First-principles data

Task: estimate the PBEsol+DMFT result for Rh2Pt3 (R-3m, #166).
Answer: highest long-lived on-site d-electron moment in the paramagnetic (PM) phase 0.218 Bohr magnetons, max. instantaneous d moment 1.323 Bohr magnetons and mass enhancement m*/m 1.134

When Sr3MnN3 (P63/m) is measured, a = 7.642 Å.
Task: estimate the DFT (r2SCAN) result for Sr3MnN3 (P6_3/m, #176) (moments aligned ferromagnetically).
Answer: cell length a 7.677 Å, c lattice constant 5.254 Å, volumetric mass density 4.456 g/cm3 and mean NN distance 2.130 Å

Q: What does TM give for Na2SeCl2Br4 (I4/m, #87)?
A: The effective mass of electrons is 0.78 m_0.

Q: What does LDA+SOC give for Rh4PtSi2 (R-3m, #166) (keeping the Rh4NiSi2 lattice)?
A: The electronic DOS in a window of about ±0.2 eV centered on the Fermi energy is 0.613 states/eV per atom.

Task: estimate the HSE06+D3 result for C8H4As2 (P21/c) (remark: doubtful).
Answer: effective mass of electrons 1.54 m_0

Q: What does rVV10 give for ordered Hf0.5Zr0.5TiMnRu (P-4m2, #115) (remark: doubtful)?
A: The degree of spin polarisation around EF is -24.50 %.

Q: What does BEEF-vdW give for FeGa2Al6 (P-62m) (spins up-up-down)?
A: The total magnetic moment per atom is 0.01 μB/atom.

Task: estimate the PBEsol+DMFT result for VTaCSe2 (P3m1).
Answer: highest long-lived on-site d-electron moment in the paramagnetic (PM) phase 0.072 Bohr magnetons, max. instantaneous d moment 1.783 Bohr magnetons and mass enhancement m*/m 1.122